Compound; Symmetry; Case; Functional; Result; expt.
CdZn4S3Se2; I-4m2; (100) surface, 7.8 Å film; HSE06; ionisation energy 6.12 eV; -
L12 Fe3Ga; -; -; optB88-vdW; "density of states within about 0.4 eV of the Fermi energy 0.703 states/eV per atom; spin polarization near the Fermi level -21.34 %; largest single-site spin moment (m_max) 2.323 Bohr magnetons"; Fe3Ga (Fm-3m): ordered moment 1.7 μB (for Fe)